Co3TeO6 (C2/c): calculated and measured properties

Volume: lab: 11.28 Å³/atom (292 K, diffraction) | calculated: r2SCAN+U 11.31 Å³/atom